Calculated properties

crystal  symmetry  system  theory  remark  result  experiment
Ge7N16Si5  P1, No. 1  neutral N vacancy defect (Vac_N) (site 15 of 16), supercell of 28 atoms  SCAN  -  calculated HOMO-LUMO gap 0.000 eV  -
Au7Cu2Zn3  P-62m, No. 189  -  DFT-PBE  -  theoretical density 14.47 g cm⁻³; mean distance to the closest neighbouring atom 2.757 Å; a-axis lattice constant 5.047 Å; lattice constant c 8.857 Å; average distance from Cu to its 12 nearest neighbors 2.861 Å; average distance from Au to its 12 nearest neighbors 2.852 Å  -
SeTeZn2  P3m1, No. 156  neutral Se-on-Zn antisite defect (Se_Zn) (next to 1 Se and 3 Te), relative to the pure elements, supercell of 36 atoms  PET-MAD-S 1.6+D3(BJ) (machine-learned potential)  -  E_f 3.2 eV  -
Co2Fe6Ni3Pt  Amm2, No. 38  -  DFT-PBEsol  -  E_f 0.0 eV/atom  -
C3Si2Sn  Imm2, No. 44  -  HSEsol  -  calculated maximum bandgap in the neighbourhood of the Fermi energy 1.817 eV; calculated HOMO-LUMO gap 1.817 eV  -
Cs2MnF6  Fm-3m  -  PET-OMat-S+D3(BJ) (machine-learned potential)  -  volume per atom 20 A^3/atom  -
Pb3SnTe4  Pm-3m, No. 221  -  DFT-PBE  -  GH 24.76 GPa; Young's modulus E in the Hill approximation 61.47 GPa; ω_max(Γ) of the simulation cell 78.04 cm^-1; Voigt-Reuss-Hill Poisson ratio ν_VRH 0.241; longitudinal sound velocity vl (polycrystalline) 3.117 km/s; transverse acoustic velocity vT in polycrystalline form 1.821 km/s  -
Bi3SbTe6  Cm  sheet, 2 layers  PET-OMat-S+D3(BJ) (machine-learned potential)  -  cleavage energy Ecl 0.4 J m⁻²  -
Cd3MgO8SiSn  R3m, No. 160  -  DFT-PBE  doubtful: it includes the strain energy of another functional's geometry  enthalpy of mixing ΔH_mix from the F-43m end members Mg4SnSiO8 and Cd4SnSiO8 25.98 meV per atom  -
As4PdPt  P-1, No. 2  -  DFT-r2SCAN  -  a-axis lattice constant 4.751 Å; cell length b 4.775 Å; lattice constant c 6.195 Å; theoretical density 8.317 g cm⁻³; mean distance to the closest neighbouring atom 2.434 Å; min. internuclear distance 2.431 Å  -
ZrTiO4 (zirconium titanate)  I-4m2, No. 119  (100) slab, 3.9 Å thick  DFT (LDA)  -  IP 7.5 eV  -
NbRu2Al  P4/mmm  -  DFT-PBE  -  DOS near EF (about ±0.2 eV) 0.311 states/eV per atom; average Fermi velocity 4.231 10⁵ m/s; GH 110.3 GPa; Young's modulus E in the Hill approximation 283.9 GPa; C11 367.9 GPa; C12 147.5 GPa  -
(11-20)-oriented CdPbTe2 surface  R-3m, No. 166  6.6 Å thick  DFT-PBEsol  -  mean distance to the closest neighbouring atom 2.916 Å; z_max − z_min of the slab's atomic positions 4.566 Å; min. internuclear distance 2.803 Å  -
Hf2ZrSnSe8  -  sheet  DFT-PBEsol  -  calculated electronic band gap 0.0 eV  -
GeO12Si4Sn  C2, No. 5  -  DFT-PBEsol  -  E_f -2.4 eV/atom  -
As7Ga3In4  Cm, No. 8  neutral In vacancy defect (Vac_In) (site 3 of 4), relative to the pure elements, supercell of 42 atoms  r2SCAN+rVV10  doubtful: it includes the strain energy of another functional's geometry  E_f 3.5 eV  -
GaAlAs2  Cm  Si substituting for Ga (site 2 of 2), 1 in 9  DFT-PBEsol  -  calculated maximum bandgap in the neighbourhood of the Fermi energy 1.095 eV; calculated HOMO-LUMO gap 0.000 eV  -
Ag3Cu3Sn2  Pm, No. 6  Cd incorporated on the Ag sublattice (Cd_Ag) (site 1 of 3), with 8.33% cadmium  DFT-PBEsol  -  a-axis lattice constant 4.853 Å; cell length b 4.434 Å; lattice constant c 6.048 Å; average distance from the impurity site to the 12 nearest atoms 2.935 Å; per-atom volume change ΔV/V0 0.969 %  -
rhombohedral graphite (carbon)  -  substitutional O atom (O_C), 1 out of 32  rev-vdW-DF2  -  a-axis lattice constant 2.465 Å; lattice constant c 9.895 Å; average distance from the impurity site to the 3 nearest atoms 1.490 Å; per-atom volume change ΔV/V0 -0.887 %  -
(010)-oriented CdMgO3Zn surface  Cm, No. 8  6.6 Å thick  DFT-PBE  -  calculated Eg (direct) 1.534 eV  -
FMnSbSr  P4/nmm, No. 129  -  DFT-PBEsol  -  a-axis lattice constant 4.210 Å; lattice constant c 9.369 Å  -
O2PbSTi  P4mm, No. 99  neutral Ti-on-Pb antisite defect (Ti_Pb), relative to the pure elements, supercell of 30 atoms  DFT-PBE  -  E_f -2.1 eV  -
BiSb (bismuth antimonide)  P2/m, No. 10  (001) slab, 6.4 Å thick  DFT-HSE06  doubtful: the k-points may have missed a band edge, or a crossing of bands  calculated Eg (direct) 0.573 eV  -
BiSbSe2Te  R3m, No. 160  -  DFT (LDA)  -  incompressibility 45 GPa  BiSbSe2Te (alloy, R-3m): bulk modulus = 46.5 GPa (high-pressure X-ray diffraction)
zinc-blende tin monocarbide  -  -  DFT-PBEsol  -  GH 87.99 GPa; Young's modulus E in the Hill approximation 216.8 GPa; C11 210.0 GPa; C12 97.04 GPa; C44 118.5 GPa; Voigt-Reuss-Hill Poisson ratio ν_VRH 0.232  -
Ta3CN2  Amm2  -  DFT-PBEsol  doubtful: it includes the strain energy of another functional's geometry  E_f -1.0 eV/atom  -
Co2S6Ta9  P-62m, No. 189  -  DFT-PBE  -  DOS near EF (about ±0.4 eV) 0.515 states/eV per atom  -
β-trigermanium tetranitride  -  -  DFT-HSE06  -  calculated maximum bandgap in the neighbourhood of the Fermi energy 3.701 eV; calculated HOMO-LUMO gap 3.701 eV  -
C15 V2Zr  -  Mo incorporated on the Zr sublattice (Mo_Zr), 1 out of 8  DFT-r2SCAN  -  ΔE_sub -0.3 eV  -
wurtzite AlAs  P63mc  (11-20) surface, 8.1 Å film  DFT-PBE  -  surface energy σ 0.6 J m⁻²  -
AlMoTi2  Fm-3m, No. 225  -  PET-OMat-S (machine-learned potential)  -  E_f -0.3 eV/atom  -
Br3Cl3Rb2Sn  Fmm2, No. 42  neutral Sn vacancy defect (Vac_Sn), supercell of 36 atoms  DFT-r2SCAN  -  avg. 1NN radial relaxation around the defect (+ outward, − inward) -0.330 Å; maximum displacement of a host atom from its unrelaxed position 2.023 Å  -